NaLiTeO$_4$ (space group I-4), +0.8% uniaxial strain along [110]; DFT-PBEsol; energy relative to the unstrained cell 0.069 meV/atom; uniaxial stress, positive in tension 0.169 GPa
SbOBr (space group P4/nmm); OFR2 (remark: doubtful: it includes the strain energy of another functional's geometry); formation energy -1.13 eV per atom
K$_2$MgCdAs$_2$ (space group P-4m2); DFT-PBEsol (remark: doubtful); static dielectric constant 14.9
Cd$_6$TeSe$_5$ (space group Cm); DFT-HSE06; highest zone-centre vibration of the computed cell 189.9 cm⁻¹; energy of mixing from CdSe and CdTe in the R3m structure 9.460 meV/atom
AuSbS$_2$ (space group Pnma); rVV10 (remark: without LO-TO splitting); highest zone-center phonon frequency 299 cm⁻¹
InAl$_3$Sb$_2$As$_2$ (space group Cm), +1.6% biaxial strain in the (010) plane; DFT-r2SCAN (remark: without LO-TO splitting); highest zone-center phonon frequency 341 cm⁻¹
ZrNbSn$_2$Sb$_2$ (space group P4mm); DFT-r2SCAN; volume 23.0 Å³ per atom
SrZnSn (space group P63/mmc); DFT-PBEsol (remark: doubtful); resistivity from phonons at 300 K (in the basal plane) 49.79 μΩ cm; resistivity from phonons at 300 K (along c) 242.8 μΩ cm; electron-phonon coupling constant λ 0.227; electrons' mean free path at 300 K 25.26 nm
CsRbSr$_2$P$_2$ (space group P4mm); DFT-PBEsol (remark: doubtful); mean electronic relative permittivity 5.998; long-wavelength refractive index (mean over directions) 2.449
NaGaSSe (space group I2$_1$2$_1$2$_1$); DFT-r2SCAN; lowest optical phonon at the zone centre (negative if imaginary) 71.50 cm⁻¹
NaMgAs (space group F-43m); WC; volume 23.1 Å³ per atom [measured: NaMgAs (P4/nmm): volume = 23.18 Å³/atom (diffraction)]
BaIn$_2$S$_2$Se$_2$ (space group Cccm); PET-OMAD-S (machine-learned potential) (remark: without LO-TO splitting); highest zone-center phonon frequency 327 cm⁻¹